Computed values

r²SCAN run on WAg3 (Pmmm) (remark: without LO-TO splitting) finished: highest phonon wavenumber at q = 0 (without LO–TO splitting) = 179 cm-1
PBEsol run on Sr3CaBr8 (I4/mmm) (remark: without LO-TO splitting) finished: highest phonon wavenumber at q = 0 (without LO–TO splitting) = 155 cm-1
PBEsol run on RbClF2 (R-3m), on the lattice of CsClF2 (remark: without LO-TO splitting) finished: highest phonon wavenumber at q = 0 (without LO–TO splitting) = 445 cm-1
rigid-ion Morse (force field) run on ordered Sn0.75Si0.25O2 (R-3) (remark: without LO-TO splitting) finished: highest phonon wavenumber at q = 0 (without LO–TO splitting) = 826 cm-1
PBEsol run on SrNiSeO6 (P312), on the lattice of SrNiTeO6 (remark: without LO-TO splitting) finished: highest phonon wavenumber at q = 0 (without LO–TO splitting) = 663 cm-1
HSE06 run on ordered CaSn0.5Ge0.5Se2 (P2/m) (remark: without LO-TO splitting) finished: highest phonon wavenumber at q = 0 (without LO–TO splitting) = 219 cm-1
PBEsol run on gamma AlTi, +2.4% shear strain between [001] and [110] (remark: without LO-TO splitting) finished: highest phonon wavenumber at q = 0 (without LO–TO splitting) = 316 cm-1
r²SCAN run on PbAl2Fe3 (P-6m2) (remark: without LO-TO splitting) finished: highest phonon wavenumber at q = 0 (without LO–TO splitting) = 357 cm-1
rVV10 run on ordered ZrPtSe3.5Te0.5 (P3m1) (remark: without LO-TO splitting) finished: highest phonon wavenumber at q = 0 (without LO–TO splitting) = 242 cm-1
PBEsol run on Al5AgY3 (P-62m) (remark: without LO-TO splitting) finished: highest phonon wavenumber at q = 0 (without LO–TO splitting) = 305 cm-1
PET-OMAD-S (machine-learned potential) run on ordered Cd0.4Zn0.6S0.6Te0.4 (R3m) (remark: without LO-TO splitting) finished: highest phonon wavenumber at q = 0 (without LO–TO splitting) = 321 cm-1
PET-OMAD-S (machine-learned potential) run on Ca3Zn2Ga (P4/mmm), -0.5% biaxial strain in the (100) plane (remark: without LO-TO splitting) finished: highest phonon wavenumber at q = 0 (without LO–TO splitting) = 180 cm-1
PET-OMAD-S (machine-learned potential) run on SrTaNO2 (Ima2) (remark: without LO-TO splitting) finished: highest phonon wavenumber at q = 0 (without LO–TO splitting) = 958 cm-1
rVV10 run on BeS (P-3m1) (remark: without LO-TO splitting) finished: highest phonon wavenumber at q = 0 (without LO–TO splitting) = 576 cm-1
PBEsol run on TaInF6 (R-3) (remark: without LO-TO splitting) finished: highest phonon wavenumber at q = 0 (without LO–TO splitting) = 674 cm-1
PET-OMat-S (machine-learned potential) run on Ti4InSiN2 (P-6m2) (remark: without LO-TO splitting) finished: highest phonon wavenumber at q = 0 (without LO–TO splitting) = 573 cm-1
r²SCAN run on TaP (I4_1md), -0.8% biaxial strain in the (001) plane (remark: without LO-TO splitting) finished: highest phonon wavenumber at q = 0 (without LO–TO splitting) = 413 cm-1; vs experiment: unstrained TaP (non-centrosymmetric body-centred tetragonal (NbAs type), I41md): highest zone-centre phonon = 410.9 cm⁻¹ (single crystal, 300 K, polarized micro-Raman)
PBEsol run on ZrAuPO5 (C2/c) (remark: without LO-TO splitting) finished: highest phonon wavenumber at q = 0 (without LO–TO splitting) = 1058 cm-1
PBEsol run on TiAgAl (P63/mmc) (remark: without LO-TO splitting) finished: highest phonon wavenumber at q = 0 (without LO–TO splitting) = 312 cm-1
PBEsol run on CdAg2SiS2Se2 (Fmm2) (remark: without LO-TO splitting) finished: highest phonon wavenumber at q = 0 (without LO–TO splitting) = 460 cm-1
HSE06 run on BaScPt2Zn (I-4m2) (remark: without LO-TO splitting) finished: highest phonon wavenumber at q = 0 (without LO–TO splitting) = 244 cm-1
PET-OMat-S (machine-learned potential) run on TaTi2N3 (Immm) (remark: without LO-TO splitting) finished: highest phonon wavenumber at q = 0 (without LO–TO splitting) = 583 cm-1
HSE06 run on Ir2In3 (P-3m1) (remark: without LO-TO splitting) finished: highest phonon wavenumber at q = 0 (without LO–TO splitting) = 198 cm-1
MACE-MPA-0 (machine-learned potential) run on CrCuSe2 (R3m) (remark: without LO-TO splitting) finished: highest phonon wavenumber at q = 0 (without LO–TO splitting) = 247 cm-1
PET-MAD-S 1.6 (machine-learned potential) run on GaCuPdIr (F-43m), -1% biaxial strain in the (001) plane (remark: without LO-TO splitting) finished: highest phonon wavenumber at q = 0 (without LO–TO splitting) = 224 cm-1
r²SCAN run on ordered Mg0.4Zn0.6S0.6Te0.4 (R3m), -1% uniaxial strain along [1-100] (remark: without LO-TO splitting) finished: highest phonon wavenumber at q = 0 (without LO–TO splitting) = 368 cm-1
r²SCAN run on ordered InGaS2.5Se0.5 (C2) (remark: without LO-TO splitting) finished: highest phonon wavenumber at q = 0 (without LO–TO splitting) = 350 cm-1
PET-OMat-S (machine-learned potential) run on CdAg2GeS4 (I-42m), -1% uniaxial strain along [100] (remark: without LO-TO splitting) finished: highest phonon wavenumber at q = 0 (without LO–TO splitting) = 346 cm-1
SevenNet-l3i5 (machine-learned potential) run on Al3Co4W (I4/mmm), on the lattice of WRu4Al3 (remark: without LO-TO splitting) finished: highest phonon wavenumber at q = 0 (without LO–TO splitting) = 241 cm-1
PET-OMat-S (machine-learned potential) run on NaHSe (P2_1/m) (remark: without LO-TO splitting) finished: highest phonon wavenumber at q = 0 (without LO–TO splitting) = 2263 cm-1
r²SCAN run on PtLa2S (R-3m) (remark: without LO-TO splitting) finished: highest phonon wavenumber at q = 0 (without LO–TO splitting) = 211 cm-1
r2SCAN+D3(BJ) run on CdI2-type HfSe2, +3% shear strain between [1-100] and [0001] (remark: without LO-TO splitting) finished: highest phonon wavenumber at q = 0 (without LO–TO splitting) = 222 cm-1